Calculated properties

compound, symmetry, system, functional, remark, result, measured
GeSn2N4, I-42d, -, PET-MAD-S 1.6 (machine-learned potential), -, lowest optical phonon at the zone centre (negative if imaginary) 89.63 cm⁻¹, -
trigonal GaAlAsSb, "P3m1, No. 156", (0001)-plane biaxial strain: -1.6%, LDA, -, lowest optical phonon at the zone centre (negative if imaginary) 50.12 cm⁻¹, -
tetrataenite (NiFe), -, (001)-plane biaxial strain: +2%, EAM (force field), -, lowest optical phonon at the zone centre (negative if imaginary) 398.1 cm⁻¹, -
tetragonal lanthanum dicarbide, -, -, PET-OMat-S (machine-learned potential), -, lowest optical phonon at the zone centre (negative if imaginary) 262.2 cm⁻¹, -
BaAlSi, P-6m2, -1% biaxial strain in the (0001) plane, PBEsol, -, lowest optical phonon at the zone centre (negative if imaginary) 112.4 cm⁻¹, -
hexagonal HfZr, "P6̄m2, No. 187", (0001)-plane biaxial strain: +3%, PBE, -, lowest optical phonon at the zone centre (negative if imaginary) 85.82 cm⁻¹, -
half-Heusler lanthanum platinum bismuthide, -, -, SevenNet-0 (machine-learned potential), -, lowest optical phonon at the zone centre (negative if imaginary) 74.04 cm⁻¹, -
tetragonal CaTaB₄C₄, "P4/m, No. 83", -, MACE-MPA-0 (machine-learned potential), -, lowest optical phonon at the zone centre (negative if imaginary) 34.56 cm⁻¹, -
Ti4SiPd, P-6m2, -, PET-OMat-S (machine-learned potential), -, lowest optical phonon at the zone centre (negative if imaginary) 63.11 cm⁻¹, -
trigonal SbAlPAs, "P3m1, No. 156", -, RPBE, doubtful: it relaxed to a cell whose proportions differ from the given one's by over 8%, lowest optical phonon at the zone centre (negative if imaginary) 46.13 cm⁻¹, -
NiB, Cmcm, -, r²SCAN+rVV10, -, lowest optical phonon at the zone centre (negative if imaginary) 207.6 cm⁻¹, -
tetragonal InGaN₂, "P4̄m2, No. 115", -, PET-OMAD-S (machine-learned potential), -, lowest optical phonon at the zone centre (negative if imaginary) 139.9 cm⁻¹, -
hcp titanium, -, uniaxial strain ε = +1.5% along [11̄00], LDA, -, lowest optical phonon at the zone centre (negative if imaginary) 106.8 cm⁻¹, -
trigonal HgMgS₂, "P3m1, No. 156", uniaxial strain ε = -2% along [0001], PBE, -, lowest optical phonon at the zone centre (negative if imaginary) 46.61 cm⁻¹, -
cubic Ca₃NAs, -, keeping the Ca₃NP lattice, PBE+D3, -, lowest optical phonon at the zone centre (negative if imaginary) 97.29 cm⁻¹, -
orthorhombic PbWO₅, "Amm2, No. 38", -, MACE-MPA-0 (machine-learned potential), -, lowest optical phonon at the zone centre (negative if imaginary) -97.21 cm⁻¹, -
rhombohedral sodium antimony disulfide, "R3̄m, No. 166", -, MACE-MPA-0 (machine-learned potential), -, lowest optical phonon at the zone centre (negative if imaginary) 52.89 cm⁻¹, -
tetragonal Lu₂ScAlO₆, "P4/mmm, No. 123", -, MACE-MPA-0 (machine-learned potential), -, lowest optical phonon at the zone centre (negative if imaginary) -333.2 cm⁻¹, -
monoclinic YScB₄N₆, "Cm, No. 8", -, PET-OMAD-S (machine-learned potential), -, lowest optical phonon at the zone centre (negative if imaginary) 116.6 cm⁻¹, -
SrAu5, P6/mmm, -1.5% uniaxial strain along [0001], PET-OMat-S (machine-learned potential), -, lowest optical phonon at the zone centre (negative if imaginary) 35.55 cm⁻¹, -
cubic cesium lead bromide, "Pm3̄m, No. 221", shear strain of +5.4% between the [001] and [110] directions, CHGNet 0.3.0 (machine-learned potential), doubtful: a reported test of magnetic order or of stability may not show what is said of it, lowest optical phonon at the zone centre (negative if imaginary) -31.62 cm⁻¹, -
SnGe2O6, C222, on the lattice of TiGe2O6, MACE-MPA-0 (machine-learned potential), -, lowest optical phonon at the zone centre (negative if imaginary) -124.3 cm⁻¹, -
tetragonal InGaP₂, "P4̄m2, No. 115", keeping the InGaAs₂ lattice, revPBE+D3(BJ), -, lowest optical phonon at the zone centre (negative if imaginary) 81.83 cm⁻¹, -
CdTi2GeO6, R3, -, SevenNet-l3i5 (machine-learned potential), -, lowest optical phonon at the zone centre (negative if imaginary) 92.99 cm⁻¹, -
1T-hafnium diselenide, "P3̄m1, No. 164", (0001)-plane biaxial strain: +2%, MACE-MPA-0+D3(BJ) (machine-learned potential), -, lowest optical phonon at the zone centre (negative if imaginary) 113.2 cm⁻¹, -
orthorhombic ScHO₂, "Cmc2₁, No. 36", under 6 GPa pressure, rev-vdW-DF2, -, lowest optical phonon at the zone centre (negative if imaginary) 170.8 cm⁻¹, -
WSSe, -, "nanosheet, +1% in-plane biaxial strain", PET-OMat-S+D3(BJ) (machine-learned potential), -, lowest optical phonon at the zone centre (negative if imaginary) 197.8 cm⁻¹, -
monoclinic Ag₂In₂Bi, "Cm, No. 8", -, PET-OMAD-S (machine-learned potential), doubtful: it relaxed to a cell whose proportions differ from the given one's by over 8%, lowest optical phonon at the zone centre (negative if imaginary) 40.26 cm⁻¹, -
trigonal ZrSi₅C₆, "P3m1, No. 156", -, GFN1-xTB (tight binding), -, lowest optical phonon at the zone centre (negative if imaginary) 43.95 cm⁻¹, -
rutile germanium dioxide, -, under 9 GPa pressure, PBEsol, -, lowest optical phonon at the zone centre (negative if imaginary) 134.0 cm⁻¹; mean electronic relative permittivity 4.233; long-wavelength refractive index (mean over directions) 2.057; birefringence (extraordinary less ordinary index) 0.075, "GeO2 (P42/mnm) at ambient pressure: electronic permittivity = 4.4 (along c); GeO2 (hexagonal, P3121) at ambient pressure: size of the birefringence = 0.04; GeO2 (tetragonal, rutile, P42/mnm) at ambient pressure: refractive index = 2.05"
tetragonal zirconium germanate, "I4̄m2, No. 119", -, LDA, -, lowest optical phonon at the zone centre (negative if imaginary) 159.2 cm⁻¹, -
orthorhombic Ba₂LaTaO₆, "Pmm2, No. 25", under 2 GPa pressure, PBEsol, -, lowest optical phonon at the zone centre (negative if imaginary) 33.42 cm⁻¹; mean electronic relative permittivity 4.303; long-wavelength refractive index (mean over directions) 2.075, -